Computed values

hexagonal diamond Si [P63/mmc], (11-20) surface, 9.6 Å film, hydrogen-capped
functional: PW91
computed minimum direct band gap: 1.656 eV
measured: bulk Si (Fd-3m): smallest direct gap 3.4 eV (298 K, at Γ)

h-TiAl2
functional: EAM (force field)
V/N: 16.6 Å3/atom
measured: volume 16.09 Å³/atom (diffraction)